With B3LYP, we obtain for Cu2GeSSe2 in Cmc21 (+2.4% biaxial strain in the (010) plane) a computed direct gap Eg,dir of 1.018 eV.
Calculations on Mg2HgZn2Te5 in R3m with r2SCAN+D3(BJ)+SOC yield a formation energy of -0.64 eV atom⁻¹.
With r2SCAN meta-GGA, we obtain for HfWGa in Imma a resistivity ρ at 300 K of 30.0 uOhm cm.
Calculations on Zr2MoAu in Fm-3m (biaxially strained by +2% in the (001) plane) with r2SCAN+D3(BJ)-ATM+SOC yield a DOS near EF (about ±0.2 eV) of 0.796 states/eV per atom, a Fermi-surface average of vF of 3.845 10⁵ m/s, a strain energy of 8.794 meV per atom and an average of the two in-plane principal stresses (tension taken as positive) of 3.882 GPa.
With r2SCAN meta-GGA, we obtain for TaWC in Cm a ρ_calc of 15.98 g/cm³, a mean nearest-neighbour distance of 2.126 Å, a cell length a of 5.290 Å, a unit-cell parameter b of 9.163 Å, a lattice constant c of 4.847 Å and a conventional unit-cell parameter β of 90.03 deg.
Calculations on RuNi7 in Fm-3m with HSE06 hybrid DFT yield a computed energy band gap of 0.00 eV.
Experimentally, H2CdO2 (Cm) has a volume of 9.85 Å³/atom (diffraction). Calculations on gamma-H2CdO2 with optB86b-vdW yield an average volume per atom of 10.1 A^3/atom.
Calculations on ZrNbNiSi3 in Amm2 with PET-OMat-S (machine-learned potential) (remark: without LO-TO splitting) yield a highest optical phonon frequency at Γ of 371 cm-1.
With HSE06 hybrid DFT, we obtain for Cs3AuC4N4 in R3c (remark: doubtful) a hole effective mass (harmonic mean over directions) of 9.183 m_0.
With r2SCAN+D3(BJ), we obtain for MgSnBr6 in R-3 (biaxially strained by +3% in the (0001) plane) a lowest ω_opt(Γ) (< 0 if imaginary) of 54.95 cm-1, a mean clamped-ion dielectric constant of 4.423 and a directionally averaged long-wavelength refractive index of 2.103.
With PBEsol+D3(BJ), we obtain for RbKAu2C4 in I4/mmm a hole effective mass (harmonic mean over directions) of 0.729 m_0.
Calculations on SrBaMgPAs in Cmc21 with r2SCAN meta-GGA yield an average volume per atom of 29.7 A^3/atom.
With HSE12, we obtain for Rb2TeO2F4 in I4/m a computed energy band gap of 5.85 eV.
Calculations on beta-Y2Si2O7 in C2/m (biaxially strained by +1% in the (001) plane) with r2SCAN meta-GGA yield a strain energy of 1.724 meV per atom and an average of the two in-plane principal stresses (tension taken as positive) of 2.111 GPa.
Calculations on CuMnAs in P4/nmm (biaxially strained by -1% in the (001) plane) with HSE06 hybrid DFT (remark: not the ground state; doubtful: it relaxed to a cell whose proportions differ from the given one's by over 8%) yield an average volume per atom of 16.0 A^3/atom.
With DFT (PBEsol), we obtain for Y2SbSe in P4/mmm (remark: without LO-TO splitting) a highest optical phonon frequency at Γ of 214 cm-1.
Calculations on ordered Mg0.5Zn0.5Se in Cm with PET-OMat-S (machine-learned potential) yield an average volume per atom of 25.3 A^3/atom.
Calculations on Sr4PbSe5 in I4/m (lattice fixed to that of Sr4PbS5) with r2SCAN meta-GGA yield a static dielectric constant ε0 of 14.9.
With evGW@r2SCAN, we obtain for ScAl5N6 in P-4m2 (-1.6% biaxial strain in the (110) plane) (remark: doubtful: the result may have an error that comes from the set-up or the analysis) a computed direct gap Eg,dir of 4.600 eV.
With PET-OMAD-S (machine-learned potential), we obtain for YCuSn in P63mc a lowest ω_opt(Γ) (< 0 if imaginary) of 102.0 cm-1.
With DFT (PBEsol), we obtain for LaAlSeS in Pm a conduction-band effective mass of 0.36 m_0.
With rVV10, we obtain for InSnO3 in P-31m a computed energy band gap of 0.65 eV.
With r2SCAN meta-GGA, we obtain for CsRbLiRhBr6 in P3m1 (biaxially strained by +1.5% in the (11-20) plane) a strain energy of 1.201 meV per atom and an average of the two in-plane principal stresses (tension taken as positive) of 0.395 GPa.
Calculations on ZrRhAg2 in I4/mmm with DFT (PBEsol) yield an orientation-averaged ρλ product of 18.51 10⁻¹⁶ Ω m², an in-plane ρλ product of 14.54 10⁻¹⁶ Ω m², a ρλ figure of merit for c-axis transport of 40.78 10⁻¹⁶ Ω m², a Poisson's ratio νH in the Hill approximation of 0.338, an isotropic aggregate VP of 4.842 km/s and a polycrystalline transverse sound velocity of 2.393 km/s.
Calculations on Sc2SiGeS6 in R3 (on the lattice of Sc2SiGeSe6) with DFT-LDA yield a computed direct gap Eg,dir of 1.457 eV.
With DFT (PBEsol), we obtain for Ba2WO4 in I4/mmm a lowest ω_opt(Γ) (< 0 if imaginary) of 91.46 cm-1.
With HSE12s, we obtain for PtAl4Ga in P4/mmm a K0 of 103 GPa.
With r2SCAN+D3(BJ), we obtain for Ac4N2TeSeI2 in Cm a conduction-band effective mass of 0.39 m_0.
Calculations on SrCu in R-3m with HSE06 hybrid DFT yield a lowest ω_opt(Γ) (< 0 if imaginary) of 68.39 cm-1.
Calculations on Sc2CH2 in P-3m1 (+1% (0001) biaxial strain, out-of-plane dimension fixed) with rMS-RPBEl yield a computed energy band gap of 0.00 eV.
With DFT (PBEsol), we obtain for MgZrCd in P4/nmm a formation energy of -0.12 eV atom⁻¹.
With DFT (PBEsol), we obtain for AgZn2AlS3O in Cm a formation energy of -0.96 eV atom⁻¹.